{"formula": "Bi6O8S", "sg": "R-3", "case": "at 10 GPa", "xc": "HSE06 hybrid DFT", "computed direct band gap [eV]": 2.788}
{"formula": "Ba6NiAg", "sg": "P-31c", "xc": "DFT (PBEsol)", "C33 [GPa]": 25.45, "C44 [GPa]": 6.90, "isotropic Poisson ratio (VRH)": 0.264, "isotropic aggregate V_P [km s⁻¹]": 2.276, "S-wave velocity of the polycrystalline material [km s⁻¹]": 1.289, "Debye temperature Θ_D from the average sound velocity [K]": 117.7}
{"formula": "dizirconium silicide", "sg": "I4/mcm", "case": "+1.5% axial strain along [001] at fixed cross-section", "xc": "DFT-LDA", "DOS within ~0.2 eV of E_F [states/eV per atom]": 0.594}
{"formula": "VMo₈", "sg": "I4/mmm", "xc": "r2SCAN meta-GGA", "DOS within ~0.2 eV of E_F [states/eV per atom]": 0.518}
{"formula": "SrCaNi8Sn4", "sg": "I422", "xc": "PET-OMat-S (machine-learned potential)", "atomic volume [Å³/atom]": 17.0}
{"formula": "C₃H₉ClSi", "sg": "P2₁/m", "experiment": "volume 11.72 Å³/atom (157 K, diffraction)", "xc": "r2SCAN+D3(BJ)", "atomic volume [Å³/atom]": 10.8}
{"formula": "Ba₂SnGeO₆", "sg": "P4/mmm", "xc": "SevenNet-l3i5 (machine-learned potential)", "C44 [GPa]": 105.1, "isotropic Poisson ratio (VRH)": 0.222, "isotropic aggregate V_P [km s⁻¹]": 6.274, "S-wave velocity of the polycrystalline material [km s⁻¹]": 3.748, "Debye temperature Θ_D from the average sound velocity [K]": 516.1}
{"formula": "C₂HgN₂Se₂", "sg": "C2/m", "case": "at a pressure of 1 GPa", "xc": "GLLB-SC", "conduction-band effective mass [mₑ]": 0.73}
{"formula": "Mg₂Pb₂S₃Se", "sg": "Cmm2", "xc": "DFT (PBEsol)", "conduction-band effective mass [mₑ]": 0.46}
{"formula": "ScCr₂AlO₆", "sg": "R3", "xc": "r2SCAN meta-GGA", "bulk modulus K [GPa]": 228}
{"formula": "Ni2Ge2TeSe", "sg": "P21", "xc": "DFT (PBEsol)", "atomic volume [Å³/atom]": 17.0}
{"formula": "TiPt₃S₃Te₄Se", "sg": "Cm", "case": "+0.8% (100) biaxial strain", "xc": "r2SCAN+D3(BJ)", "atomic volume [Å³/atom]": 23.0}